r2SCAN meta-GGA predicts that Zr2MnVPt4 in Cmmm (remark: without LO-TO splitting) has a highest optical phonon frequency at Γ of 251 cm-1.
DFT-LDA predicts that RbTlO in R3m has a stiffness matrix element C13 of 19.28 GPa, a stiffness matrix element C33 of 63.63 GPa, a stiffness matrix element C44 of 14.43 GPa, a νH of 0.294, an aggregate compressional wave velocity VP of 2.755 km/s and a shear sound speed (polycrystalline) of 1.489 km/s.
DFT (PBEsol) gives AuF₆Sc in #148 a theoretical Eg of 0.00 eV.
As measured, CSi (P63mc) has a volume of 10.34 Å³/atom (8-layer polytype, diffraction). Tersoff (force field) predicts that 8H-CSi has an atomic volume of 9.8 Å³/atom.